Computed values

When tetragonal AlAsGa2N4 (P-4m2) (at 9 GPa) is calculated with r²SCAN+D4, the mean atomic volume is 11 Å³ per atom.

When Ag5CuSn2 (Pmm2) (+1% uniaxial strain along [010]) is calculated with PBE, the mean atomic volume is 19 Å³ per atom.

When Ba3SrNb2O9 (P-3m1) is calculated with LDA, the mean atomic volume is 15 Å³ per atom. In experiments on Ba3SrNb2O9 (P63/mmc), the volume is 16.33 Å³/atom (diffraction).

When monoclinic Ga5InP6 (Cm) ((001) in-plane biaxial strain of +3%) is calculated with PBE, the mean atomic volume is 23 Å³ per atom.